How well do first-principles methods describe LaRu4Sb12 (Im-3)?

Debye temperature: calculated: DFT-r2SCAN 302 K | experiment: 275 K (single crystal, calorimetric, relaxation calorimetry)
C11: calculated: r²SCAN+D3 218 GPa; optB88-vdW 186 GPa; DFT-PBEsol 211 GPa; DFT-PBE 188 GPa; r²SCANh 221 GPa; DFT-r2SCAN 208 GPa; B3LYP 189 GPa; r²SCAN+rVV10 216 GPa; rVV10 174 GPa; DFT-HSE06 222 GPa; vdW-DF2 138 GPa; DFT (LDA) 221 GPa; BEEF-vdW 175 GPa; PBE0 225 GPa | experiment: 167.6 GPa (single crystal, 77 K, ultrasound)
Lattice constant a: calculated: revPBE 9.437 Å; DFT (LDA) 9.206 Å; r²SCANh 9.3 Å; revPBE+D3 9.223 Å; HSE06+D3 9.133 Å; HSEsol 9.202 Å; optB86b-vdW 9.339 Å; DFT-HSE06 9.271 Å; DFT-r2SCAN 9.337 Å; DFT-PBE 9.392 Å; PBE0 9.267 Å; DFT-PBEsol 9.267 Å; RPBE 9.455 Å; B3LYP 9.446 Å | experiment: 9.27 Å (X-ray diffraction)
Band gap: calculated: rev-vdW-DF2 0.00 eV; r²SCAN+rVV10 0.00 eV; DFT-PBE 0.00 eV; DFT-PBEsol 0.00 eV; WC 0.00 eV; DFT-r2SCAN 0.00 eV | experiment: 0 eV (filled skutterudite, a metal, no gap)
Bulk modulus: calculated: revPBE+D3 111 GPa; DFT-HSE06 111 GPa; DFT (LDA) 113 GPa; RPBE 88.4 GPa; PBE0 112 GPa; optB88-vdW 93.2 GPa; rev-vdW-DF2 97.9 GPa; DFT-PBEsol 107 GPa; r²SCAN+D4 107 GPa; DFT-r2SCAN 104 GPa; vdW-DF3-opt2 98.8 GPa; DFT-PBE 94.7 GPa; BEEF-vdW 86.7 GPa; SCAN 108 GPa | experiment: 98 GPa